{"compound": "wurtzite SiC", "system": "-4.5% uniaxial strain along [0001]", "method": "AM05", "atomic volume [Å³/atom]": 10, "experimental value": "unstrained SiC (P63mc): volume 10.34 Å³/atom (diffraction)"}
{"compound": "ZrTi2O", "space_group": "Cmmm", "method": "PBEsol", "atomic volume [Å³/atom]": 14}